crystal, space group, system, experimental value, method, remark, result
GaAlB₂As₄, I4̄, -, -, r2SCAN, -, net spin moment 0.0 Bohr magnetons per atom
gamma-In2Se3, P61, -, volume 28.22 Å³/atom (diffraction), r²SCAN+rVV10, -, average volume per atom 29 A^3/atom
copper(II) oxide, P4₂/m, "temperature: 300, grain: 50", -, Boltzmann equation in r²SCAN+U, -, "mean phonon Γ/ω at 300 K (r2SCAN+U BTE) 0.92 %; proportion of κ_lat due to intermode phonon tunnelling at 300 K (Boltzmann transport, r²SCAN+U) 1.61 %"
Cu₃Sc₃Te₂Se₄, P31m, temperature: 300, -, "Boltzmann equation in PET-MAD, on a structure that the potential relaxed and DFT didn't", -, "relative coherence contribution to the lattice thermal conductivity at 300 K (BTE, machine-learned potential) 10.00 %; four-phonon scattering fraction for heat-carrying phonons at 300 K (BTE, MLIP) 11.0 %; phonon mean free path at 50% cumulative lattice thermal conductivity at 300 K (BTE, machine-learning potential) 49.9 nm; aa component of the lattice thermal conductivity tensor at 300 K (phonon Boltzmann equation, ML interatomic potential) 2.61 W m-1 K-1; phononic thermal conductivity κ_ph parallel to the crystallographic b axis at 300 K from the BTE with a machine learning potential (MLP) 2.61 W m-1 K-1; MLIP-based BTE lattice thermal conductivity along c at 300 K 1.89 W m-1 K-1"
Bi₂CuFeO₆, R3, -, -, Boltzmann equation in the hybrid HSE06, "without scattering by spins, k-mesh untested", ratio of maximum to minimum directional lattice thermal conductivity at 300 K from the Boltzmann transport equation with HSE06 1.39; lowest directional lattice thermal conductivity at 300 K from the Boltzmann transport equation with HSE06 2.55 W m-1 K-1; orientation-averaged phonon thermal conductivity at 300 K calculated with the HSE06 hybrid functional 3.2 W m-1 K-1
LuScMo₂C₄, P3̄m1, -, -, r2SCAN, -, E_form -0.4 eV atom⁻¹
Cu2BeO3, Pmmn, -, -, r²SCAN+U+rVV10, without LO-TO splitting, highest optical phonon frequency at Γ 936 cm-1
Cu(CO₂)(BF₄), C2, (111) surface, -, r²SCAN+U+rVV10, -, surface formation energy 0.0 J/m2
Ti3B4N, R-3m, spin-orbit: if heavy, -, r2SCAN, -, "lowest principal resistivity ρ_min at 300 K (phonon scattering only) 17.79 μΩ cm; ratio of the largest to the smallest principal resistivity 1.37; phonon contribution to the resistivity at 77 K from Ziman's formula with the r2SCAN functional and any spin-orbit coupling (SOC) correction 1.06 μΩ cm; relative increase in electron-phonon resistivity with temperature at 300 K in r²SCAN (spin-orbit correction included, if any) 0.483 % per K; electron Drude lifetime τ_D at T = 300 K from r2SCAN, with spin–orbit correction if any 10.1 fs; plasma energy ħω_p calculated with r2SCAN, including any SOC shift 4.73 eV"
Al₂BiSb, R3m, -, -, r²SCAN+rVV10, with spin-orbit coupling, formation energy with respect to competing phases 37 meV per atom
Cs₂WO₃S, P3̄, -, -, r2SCAN, -, average volume per atom 27 A^3/atom
TiFeRhAl, F-43m, -, -, r2SCAN, -, E_form -0.7 eV atom⁻¹
beta-HfB₂O₅, -, -, -, HSE06, -, average volume per atom 8 A^3/atom
LaAlF₆, R3̄m, -, -, r2SCAN, -, net spin moment 0.0 Bohr magnetons per atom
Sc₃HfN₄, Cmmm, spin-orbit: if heavy, -, "Ziman's formula (on r²SCAN's electron-phonon coupling, with PBEsol's spin-orbit correction)", -, "relative increase in electron-phonon resistivity with temperature at 300 K in r²SCAN (spin-orbit correction included, if any) 0.526 % per K"
Cs₂RbGaOS₂(110) slab, P2₁/c, -, -, r2SCAN, -, surface formation energy 0.2 J/m2